[DFT-r2SCAN] nickel titanium sulfide (NiTi4S8) (C2/m, #12): average volume per atom = 17.7 Å3/atom
[DFT-r2SCAN] CeOsGa intermetallic (P4/nmm, #129), spin-restricted: average volume per atom = 20.3 Å3/atom
[DFT-r2SCAN] ruthenium gallium germanide (Ru3Ga2Ge3) (P-4n2, #118): average volume per atom = 14.8 Å3/atom
[r2SCAN+rVV10] NaBSe2 (I-4, #82): average volume per atom = 20.8 Å3/atom
[r2SCAN+U] manganese rhodium oxide (MnRhO3) (C2, #5): average volume per atom = 10.5 Å3/atom
[DFT-PBE] yttrium indium oxide (YInO3) (P6_3/mmc, #194): average volume per atom = 14.5 Å3/atom [lab value: YInO3 (P63cm): volume = 13.86 Å³/atom (diffraction)]
[r2SCAN+rVV10] SiAs2 (P-42m, #111): average volume per atom = 21.7 Å3/atom [lab value: SiAs2 (Pa-3): volume = 18.21 Å³/atom (diffraction)]
[r2SCAN+rVV10] cesium molybdenum iodide (CsMoI4) (R3m, #160): average volume per atom = 42.0 Å3/atom
[DFT-r2SCAN] Hf2BTe MAX phase: average volume per atom = 18.7 Å3/atom
[r2SCAN+rVV10] CsPt2S3 (R-3m): average volume per atom = 25.2 Å3/atom
[r2SCAN+rVV10] Tl2PbGeS4 (Cc): average volume per atom = 26.7 Å3/atom [lab value: Tl2PbGeS4 (P21/c): volume = 26.58 Å³/atom (diffraction)]
[r2SCAN+rVV10] ordered Cs0.6Na0.4Cl (P4/mmm, #123): average volume per atom = 34.5 Å3/atom
[r2SCAN+rVV10] ordered Rb0.5Na0.5Te (P6_3/mmc, #194): average volume per atom = 40.1 Å3/atom
[DFT-r2SCAN] Sc3B5C (Amm2, #38): average volume per atom = 9.7 Å3/atom
[r2SCAN+D3] Mg(OH)2·H2O (P1, #1): average volume per atom = 8.1 Å3/atom
[r2SCAN+U+rVV10] K2Mn5Cl12 (C2/m): average volume per atom = 27.0 Å3/atom
[r2SCAN+rVV10] PtTh2OCl (P-3m1, #164): average volume per atom = 23.8 Å3/atom
[r2SCAN+rVV10] LiOH·3H2O (Cm): average volume per atom = 8.0 Å3/atom
[DFT-HSE06] thallium calcium tin telluride (Tl2CaSnTe4) (I-42m, #121): average volume per atom = 35.0 Å3/atom
[r2SCAN+rVV10] SiAsH (P2_13, #198): average volume per atom = 17.0 Å3/atom
[DFT-PBE] Zr2CS MAX phase (P6_3/mmc, #194): average volume per atom = 15.5 Å3/atom [lab value: volume = 15.12 Å³/atom (diffraction)]
[DFT-r2SCAN] rubidium copper tantalum sulfide (Rb2CuTaS4) (Fddd, #70): average volume per atom = 28.4 Å3/atom [lab value: volume = 28.19 Å³/atom (diffraction)]
[DFT-PBE] MnCu intermetallic (P6_3/mmc, #194): average volume per atom = 12.4 Å3/atom
[r2SCAN+rVV10] cesium lithium gold telluride (CsLiAu2Te2) (Cccm, #66): average volume per atom = 31.2 Å3/atom
[r2SCAN+U] Lu5YCr2O12 (P1): average volume per atom = 12.9 Å3/atom
[r2SCAN+U] Sr2Hg2FeO5 (R-3m): average volume per atom = 18.2 Å3/atom
[DFT-r2SCAN] iron indium aluminum hydride (Fe6InAlH2) (Fm-3m, #225): average volume per atom = 10.8 Å3/atom
[DFT-r2SCAN] uranium osmium germanide (U4Os7Ge6) (Im-3m, #229): average volume per atom = 17.1 Å3/atom
[DFT-PBE] Au3In (Pmmn), no spin: average volume per atom = 18.9 Å3/atom [lab value: Au3In (Pmmn): volume = 17.98 Å³/atom (diffraction)]
[r2SCAN+rVV10] (CNCl)4(C2Cl6) (P-1, #2): average volume per atom = 20.8 Å3/atom
[r2SCAN+rVV10] gold scandium fluoride (Au2Sc3F15) (Cmmm, #65): average volume per atom = 15.4 Å3/atom
[r2SCAN+D4] α-P4S4: average volume per atom = 23.4 Å3/atom [lab value: volume = 23.57 Å³/atom (diffraction)]